Simulation summary

- BaCu2Se2 [Pnma], +2.4% biaxial strain in the (001) plane, other dimensions held: GW (G₀W₀@HSE06) calculated lowest direct band-gap energy E_dir 1.521 eV [measured: unstrained BaCu2Se2 (Pnma): band gap = 1.63 eV (diffuse reflectance)]
- TiSTe [P3m1, #156], ε_biax = +3.6% in the (0001) plane: DFT (r2SCAN) (remark: doubtful: the gap is so narrow that the bands may be crossed or inverted) calculated lowest direct band-gap energy E_dir 0.309 eV
- C4S6 [P2_1/c, #14], pressurized to 3 GPa: DFT (LDA) calculated lowest direct band-gap energy E_dir 1.188 eV
- NaInSe2 [I-42d, #122], at the lattice parameters of NaInS2: SCAN0 calculated lowest direct band-gap energy E_dir 3.593 eV
- BaCdTiSe4 [P21/m], +2% biaxial strain in the (100) plane, other dimensions held: DFT (r2SCAN) calculated lowest direct band-gap energy E_dir 1.849 eV
- HfZrTiS3Se3 [Cm, #8]: DFT (LDA) (remark: doubtful: the gap is so narrow that the bands may be crossed or inverted) calculated lowest direct band-gap energy E_dir 0.238 eV
- ordered Al0.8Ga0.2P [I-4, #82]: DFT-PBEsol calculated lowest direct band-gap energy E_dir 1.931 eV
- Ge2ZrF8 [C2/m, #12], +1% axial strain in the [010] direction: revM06 calculated lowest direct band-gap energy E_dir 7.693 eV